Calculated properties

[PET-OMAD-S (machine-learned potential)] double perovskite MgLa2GeO6, at 15 GPa: volume = 11 Å³ per atom
[rVV10] SnAs2S2Te2 (R3m): volume = 26 Å³ per atom
[PBEsol] ZrAgGa2 (P4/mmm), +1.5% biaxial strain in the (001) plane: volume = 17 Å³ per atom
[PET-MAD-S 1.6+D3(BJ) (machine-learned potential)] Sr2RuH6 (#225), +2% biaxial strain parallel to (001): volume = 12 Å³ per atom [experiment: unstrained Sr2RuH6 (Fm-3m): volume 12.19 Å³/atom (diffraction)]
[AM05] Y2AgSn (#225): volume = 24 Å³ per atom
[MACE-MPA-0 (machine-learned potential)] zirconium disulphide (ZrS2) (#29): volume = 20 Å³ per atom
[MACE-MPA-0 (machine-learned potential)] Sr2CuO4 (#139): volume = 14 Å³ per atom
[bond-order (force field)] zinc telluride (ZnTe) (#216), uniaxial strain ε = +1.6% along [111]: volume = 28 Å³ per atom [experiment: unstrained ZnTe (F-43m): volume 28.22 Å³/atom (diffraction)]
[LDA] SnS2 (R-3m): volume = 22 Å³ per atom
[r2SCAN] Rh4Au (#87): volume = 14 Å³ per atom
[LDA] CdSnSe (P3m1): volume = 24 Å³ per atom
[PET-OMat-S (machine-learned potential)] Sc6Ru2Li3Ag (#107): volume = 20 Å³ per atom
[r2SCAN] CaY2SnO6 (#146): volume = 14 Å³ per atom
[r2SCAN] AgBC4P4 (P-43m): volume = 27 Å³ per atom
[r2SCAN+rVV10] Pb3HgSe3Te (#160): volume = 29 Å³ per atom
[PBEsol] TaMo3 (Immm): volume = 16 Å³ per atom
[optB88-vdW] Ti2W2CN (#44): volume = 12 Å³ per atom
[r2SCAN+D3(BJ)-ATM] VRuPtAu (#47), +1.5% biaxial strain parallel to (100) (remark: doubtful): volume = 15 Å³ per atom
[MS-PBEl] Nb2BP (#194): volume = 14 Å³ per atom
[r2SCAN+D3(BJ)-ATM] LiNbO3-type zinc tin trioxide, +3% biaxial strain parallel to (11-20): volume = 12 Å³ per atom
[r2SCAN] Al2BP2As (P3m1): volume = 18 Å³ per atom
[B1WC] AuGaTe2 (#122): volume = 29 Å³ per atom
[PET-MAD-S 1.6 (machine-learned potential)] AgCuTl2Te4 (I-4): volume = 33 Å³ per atom
[LDA] Ca2PtGaO6 (R-3), at 12 GPa: volume = 10 Å³ per atom
[optB88-vdW] gamma-magnesium orthogermanate: volume = 10 Å³ per atom [experiment: volume 10.01 Å³/atom (diffraction)]
[r2SCAN] LaCuAlGa2 (#42): volume = 19 Å³ per atom
[PBEsol] In2S (Cmcm), -1.5% biaxial strain in the (001) plane: volume = 23 Å³ per atom
[HISS] TiV2RuN2 (#44): volume = 11 Å³ per atom
[r2SCAN+D3(BJ)-ATM] Ti3SnO8 (#21): volume = 12 Å³ per atom
[HSE06] BaPbCdO2Br2 (#8): volume = 25 Å³ per atom
[LDA] ordered Si0.5Ge0.5 (#156), at 4.5 GPa: volume = 20 Å³ per atom
[rVV10] YTiO (#129): volume = 16 Å³ per atom